Simulation summary

Ta₂Te₃ in No. 12 | optB86b-vdW | cell volume per atom: 26.2 Å³ per atom; vs experimental value: volume 25.83 Å³/atom (diffraction)
BiLi₂SeBr₃ in No. 160 | optB86b-vdW | magnetization M: 0.00 Bohr magnetons per atom
Zn₃CuSc₂ in No. 166 | anisotropic Eliashberg theory in PBEsol | superconducting transition temperature from anisotropic Eliashberg theory: 0.7 K
MgNiB in Pnma | r²SCAN, from the optical spectrum | plasma frequency of the conduction electrons: 3.76 eV